Mg2HgCdS4 in I-42m, #121 by HSE06 (remark: with a line 94% as strong at 240 cm⁻¹) => wavenumber of the most intense infrared band calculated with HSE06 339 cm⁻¹
perovskite LuGaO3 by r2SCANh => magnetic moment per atom 0.0 μ_B/atom
CaNb2O6 in Pbcn, #60 by HSE06 => aa component of the lattice thermal conductivity tensor at 600 K (phonon Boltzmann equation, DFT-HSE06) 1.88 W/(m·K), lattice thermal conductivity along the b axis at 600 K from the Boltzmann transport equation with HSE06 1.77 W/(m·K), lattice thermal conductivity along the c axis at 600 K (BTE, HSE06) 3.22 W/(m·K), phonon mean free path at 50% cumulative lattice thermal conductivity at 600 K (BTE, HSE06) 7.5 nm, mean lattice contribution to the thermal conductivity at 600 K with all elements monoisotopic (Boltzmann equation, HSE06) 2.31 W/(m·K), four-phonon scattering rate normalized to the total rate for heat-carrying phonons at 600 K (BTE at the HSE06 level) 12.7 %
AgMg2AlTe4 in I-42m, #121, temperature: 300 by Boltzmann equation in PET-MAD, on a structure that the potential relaxed and DFT didn't => κ_C/(κ_P + κ_C) at 300 K (phonon BTE, ML potential) 1.99 %, τ_4ph⁻¹/τ_tot⁻¹ for heat-carrying phonons at T = 300 K (machine-learned potential, Boltzmann equation) 21.5 %, MLIP-BTE mean free path Λ_50 at 50% thermal conductivity accumulation at 300 K 111.9 nm, 300 K lattice thermal conductivity (LTC) along a from the Peierls–Boltzmann equation using a machine-learned potential 3.55 W/(m·K), MLIP-BTE κ_l ∥ b at 300 K 3.55 W/(m·K), phonon thermal conductivity along the c axis at 300 K from the BTE with an ML potential 3.45 W/(m·K)
(013) ZrNb3 surface in Immm, #71 by r²SCAN => WF 3.6 eV
Hf3CoGe3 in C2/m by r²SCAN => formation enthalpy -0.7 eV atom⁻¹
Y5Sb4Te in Immm, #71 by r2SCAN+rVV10 => net transport spin polarization along the majority-spin direction 0.00 %, r.m.s. velocity on the Fermi surface 7.19 10⁵ m/s, lowest plasma frequency ω_p along any direction 2.84 eV, ρλ 38.4 10⁻¹⁶ Ω m², ρλ along the best axis 32.3 10⁻¹⁶ Ω m², ρλ along the worst axis 45.5 10⁻¹⁶ Ω m²
Sc2SiI2 in R-3m, (0001) surface by r2SCAN+D4 => specific surface energy 0.1 J/m2
Mg8V5O16 in P1, #1 by r2SCAN+U with the gap of HSE06, with independent particles => extinction coefficient k of the film at 365 nm 0.07, n_film(365 nm) 1.95
AgHg2BSe4 in I-4, #82 by r2SCAN+rVV10 => formation enthalpy -0.2 eV atom⁻¹
Hg2SeS in P3m1, #156 by r2SCAN+rVV10 => formation enthalpy -0.2 eV atom⁻¹
BaIn2Te4 in Cccm, #66 by HSE06 => computed smallest direct band-gap energy E_g,dir 1.84 eV
Al4SnSb2Se in I-42m by r2SCAN+rVV10 => highest principal lattice thermal conductivity (LTC) at 300 K from an r2SCAN phonon BTE calculation 21.36 W/(m·K)
Ca4As2O9 in P-3c1, #165, temperature: 300 by Boltzmann equation in PET-MAD, on a structure that the potential relaxed and DFT didn't => κ_C/(κ_P + κ_C) at 300 K (phonon BTE, ML potential) 33.27 %, τ_4ph⁻¹/τ_tot⁻¹ for heat-carrying phonons at T = 300 K (machine-learned potential, Boltzmann equation) 8.3 %, MLIP-BTE mean free path Λ_50 at 50% thermal conductivity accumulation at 300 K 4.9 nm, 300 K lattice thermal conductivity (LTC) along a from the Peierls–Boltzmann equation using a machine-learned potential 1.78 W/(m·K), MLIP-BTE κ_l ∥ b at 300 K 1.78 W/(m·K), phonon thermal conductivity along the c axis at 300 K from the BTE with an ML potential 2.27 W/(m·K)
Zr3ON in C2/m, #12 by r²SCAN => atomic volume 14 Å³/atom
Mg5O2(AsO4)2 in P-1, #2 by r2SCAN+U => computed smallest direct band-gap energy E_g,dir 3.58 eV
TmMnGe in Pnma, #62 by r²SCAN => formation enthalpy -0.7 eV atom⁻¹
hexagonal WC by r²SCAN => formation enthalpy -0.2 eV atom⁻¹; vs expt.: formation enthalpy -38.09 kJ/mol (298 K)
K4Fe2O5 in P2_1/c, #14 by r²SCAN => atomic volume 17 Å³/atom
NaZn2GaSe4 in I-42m, #121 by G0W0 from r2SCAN (with r2SCAN's spin-orbit coupling added) => computed smallest direct gap from G0W0 with spin-orbit coupling 2.72 eV, computed energy difference between the lowest direct and fundamental quasiparticle gaps (G₀W₀ including spin–orbit coupling) 0.00 eV
MoAlSi in I4mm, #107 by r2SCAN, from the Fermi surface => ⟨ω_p⟩ 3.45 eV
CuGaCr4Te8 in F-43m by Boltzmann equation in r2SCAN (remark: without scattering by electrons or spins; metallic, and in good metals electrons carry most of the heat; the lattice part leaves out scattering by electrons, so may be too high) => max/min LTC anisotropy at 300 K (DFT-r2SCAN + BTE) 1.00, smallest principal value of the lattice thermal conductivity tensor at 300 K from the Boltzmann transport equation with r²SCAN 8.22 W/(m·K), κ_l,avg at T = 300 K (r²SCAN) 8.2 W/(m·K)
HgCd2 in I4/mmm, #139 by isotropic Eliashberg theory in r2SCAN => isotropic Eliashberg T_c (r2SCAN) 1.7 K
(110) V8N surface in P4_2/mnm, #136 by r²SCAN => specific surface energy 2.7 J/m2
Mg3Si4O10(O2) in Cc by r²SCAN => ε_∞ (r2SCAN) 2.43
ottemannite Sn2S3 in Pnma, #62, temperature: 300, bands: hse06, carriers: electrons, doping: 19 by AMSET without the carriers' screening of phonons (r2SCAN's bands fitted to HSE06's, with spin-orbit coupling) => AMSET electron drift mobility at T = 300 K 34 cm²/(V s), electron drift mobility along the second-best axis at T = 300 K from AMSET 36 cm²/(V s), ratio of POP to total scattering rate for electrons in the pristine crystal at T = 300 K 94 %, Fröhlich scattering rate for electrons in the pristine material at 300 K 88.6 per ps, AMSET-calculated mobility at 300 K for an electron concentration of 10¹⁹ cm⁻³ 28 cm²/(V s), σ (AMSET, n_e = 10¹⁹ cm⁻³, T = 300 K) 45 S/cm
LuYO2(O2) in Cm, #8 by a learned potential, harmonic, on a structure that the potential relaxed and DFT didn't => MLIP-predicted lowest ω_opt(Γ) (< 0 if imaginary) 125 cm⁻¹, MLIP highest zone-center phonon frequency without the non-analytical correction 922 cm⁻¹, lowest cell-doubling zone-boundary phonon frequency (MLIP, imaginary modes shown as negative) 73 cm⁻¹, wavenumber of the largest imaginary mode from a machine-learned force field (written as negative, 0 if absent) 0 cm⁻¹, maximum phonon frequency (machine-learning potential) 922 cm⁻¹, average vibrational frequency calculated with a machine-learned force field 353 cm⁻¹
Sb8S3 in R-3m by r2SCAN+D4 => hyperbolic bandwidth 0.00 eV, chroma C* 2, CIELAB L* 81, a* -2, b* -1, solar absorptance α_s (flat surface) 47 %
α-Ga2O3 by r2SCAN+rVV10 => formation enthalpy -2.1 eV atom⁻¹; vs expt.: Ga2O3 (C2/m): formation enthalpy -1080 kJ/mol (298 K)
Tl6TeO6 in R-3 by r2SCAN+U => formation enthalpy -1.0 eV atom⁻¹
RbK2Ho(PO4)2 in P-3m1 by r²SCAN (remark: 4f moments left out) => magnetic moment per atom 0.0 μ_B/atom
Sr2ZnGe2OS6 in P-42_1m, #113 by DD-r2SCANH with spin-orbit coupling => computed band gap 4.4 eV; vs expt.: band gap 3.3 eV (powder, 295 K, diffuse reflectance)